Simulation summary

CsCl-type cesium auride (No. 221) by PBE0 => computed bandgap 1.84 eV; vs experiment: optical gap = 2.6 eV (CsCl type, 298 K)
mercury indium sulfide thiospinel by DFT (r2SCAN) => computed bandgap 0.93 eV; vs experiment: band gap = 1.67 eV (10 K, optical transmission)
cubic magnesium germanide, structure relaxed at the r²SCAN level by mBJ => computed bandgap 0.62 eV; vs experiment: band gap = 0.54 eV (antifluorite, 298 K)
Ba3Tb2P4S16 (Pbcn) by vdW-DF3-opt2 (remark: 4f levels left out) => computed bandgap 2.21 eV
Bi3(TeO6)(BO3) (No. 173), structure relaxed at the r²SCAN level by r2SCANh => computed bandgap 4.01 eV
NaCl-type ytterbium monosulfide by optB88-vdW => computed bandgap 0.00 eV; vs experiment: optical gap = 0.98 eV (optical spectroscopy)
Cs3Cu2I5 (No. 62) by HSEsol => computed bandgap 3.76 eV; vs experiment: optical gap = 4.1 eV (300 K, lowest peak of the photoluminescence excitation spectrum)
bunsenite (nickel oxide), structure optimized with r2SCAN+U by hybrid DFT (HSE06) => computed bandgap 4.47 eV; vs experiment: band gap = 4.0 eV (rock-salt, approximate, gap for the d states)
Bi7O5F11 (No. 5) by HSE06+D3 => computed bandgap 5.37 eV; vs experiment: band gap = 4.05 eV (UV-vis diffuse reflectance)
chalcopyrite lithium indium telluride, geometry optimized at the r²SCAN+rVV10 level by HISS => computed bandgap 2.62 eV; vs experiment: band gap = 1.5 eV (tetragonal, direct)
Cs3Nb2AsSe11 (No. 9), geometry optimized at the r²SCAN+rVV10 level by r2SCAN+DMFT at 600 K with a fixed double counting, paramagnetic => computed bandgap 1.80 eV
CdI2-type magnesium iodide (No. 164) by hybrid DFT (HSE06) => computed bandgap 4.61 eV
PbCuAsS3 (No. 31) by DFT (r2SCAN) => computed bandgap 1.05 eV; vs experiment: band gap = 1.31 eV (orthorhombic)
NbBr5 (P-1), on the r2SCAN+rVV10 structure by G0W0@PBE => computed bandgap 2.99 eV; vs experiment: NbBr5 (phase not stated): band gap = 2.0 eV
CdSc2S4 (No. 227), structure relaxed at the r²SCAN level by G0W0@PBE => computed bandgap 2.28 eV; vs experiment: optical gap = 2.3 eV (spinel, optical absorption)
alpha-bismuth ferrite by hybrid DFT (HSE06) => computed bandgap 3.55 eV
zircon-type europium orthovanadate, structure relaxed at the r²SCAN level by B3LYP => computed bandgap 3.45 eV
demicheleite-(Cl) (bismuth sulfochloride), geometry optimized at the r²SCAN+rVV10 level by HISS => computed bandgap 2.84 eV; vs experiment: band gap = 1.89 eV (experimental value quoted from Springer Materials)
Ba2YInSe5 (Cmc21) by hybrid DFT (HSE06) => computed bandgap 2.12 eV; vs experiment: band gap = 2.31 eV (powder, diffuse reflectance)
β-gallium oxide, structure relaxed at the r²SCAN level by DD-RSH-CAM with spin-orbit coupling => computed bandgap 5.67 eV; vs experiment: band gap = 4.8 eV
TlAsS2 (P21/c), on the r2SCAN+rVV10 structure by HSE06 with spin-orbit coupling => computed bandgap 2.10 eV; vs experiment: band gap = 1.8 eV (lorandite)
Cs2In2(Te4O10)(TeO3)2 (No. 2) by r2SCAN0 => computed bandgap 5.47 eV
B1 lead selenide, geometry optimized at the r²SCAN+rVV10 level by HSE06 with spin-orbit coupling => computed bandgap 0.15 eV; vs experiment: band gap = 0.27 eV (approximate)
marcasite-type osmium diantimonide, structure relaxed at the r²SCAN level by G0W0@r2SCAN, plus r2SCAN's shift by spin-orbit coupling => computed bandgap 0.73 eV; vs experiment: band gap = 0.2 eV